{"formula": "AlGa", "sg": "P6̄m2, hexagonal", "xc": "PBEsol", "remark": "without LO-TO splitting", "highest-frequency Γ mode without LO–TO splitting [cm⁻¹]": 229}
{"formula": "Ti₂FeIr₂PtAl₂", "sg": "P4̄m2, tetragonal", "xc": "HSE06", "bulk modulus B [GPa]": 160}
{"formula": "niobium arsenide", "sg": "P4/nmm, tetragonal", "xc": "AM05", "density of states within about 0.2 eV of the Fermi energy [states/eV per atom]": 0.426, "mean carrier speed at the Fermi energy [10⁵ m/s]": 3.770}
{"formula": "RbNaMg₂As₂", "sg": "P4mm, tetragonal", "xc": "r²SCAN+D4", "minimum optical phonon frequency ω_min at the Γ point (imaginary modes negative) [cm⁻¹]": 77.06, "relative permittivity ε_r (electronic contribution, averaged over directions)": 6.290, "n_avg (long-wavelength limit, mean over directions)": 2.508}
{"formula": "Hg₂Zn₂TeS₃", "sg": "Cm, monoclinic", "xc": "r2SCAN", "theoretical density [g/cm^3]": 6.355, "avg. NN distance r_NN [Å]": 2.433, "cell length a [Å]": 13.80, "cell length b [Å]": 4.081, "unit-cell parameter c [Å]": 7.131, "angle between the a and c axes of the conventional cell [deg]": 100.4}
{"formula": "Au₂P₂Se₃O", "sg": "Cm, monoclinic", "xc": "HSE06+D3(BJ)", "bulk modulus B [GPa]": 41}
{"formula": "Zn₅Se₂Te₃", "sg": "I4̄m2, tetragonal", "xc": "r2SCAN", "average volume per atom [Å³/atom]": 26.2}
{"formula": "Ba₄GeP", "sg": "P4/mmm, tetragonal", "case": "+5.4% shear strain between [110] and [001]", "xc": "MACE-MPA-0 (machine-learned potential)", "remark": "without LO-TO splitting", "highest-frequency Γ mode without LO–TO splitting [cm⁻¹]": 154}
{"formula": "ZrAuAg₂", "sg": "I4/mmm, tetragonal", "xc": "optB88-vdW", "density of states within about 0.2 eV of the Fermi energy [states/eV per atom]": 0.630, "mean carrier speed at the Fermi energy [10⁵ m/s]": 4.051}
{"formula": "RbK2P", "sg": "Fm-3m", "xc": "BEEF-vdW", "E_f [eV atom⁻¹]": -0.17}
{"formula": "Rb₄OBr₂", "sg": "I4/mmm, tetragonal", "xc": "HSE06", "average volume per atom [Å³/atom]": 37.3, "measured": "volume = 36.52 Å³/atom (diffraction)"}
{"formula": "HfTi₂Te₆", "sg": "P3̄1m, trigonal", "case": "-3% biaxial strain in the (0001) plane", "xc": "r²SCAN+rVV10", "average volume per atom [Å³/atom]": 27.6}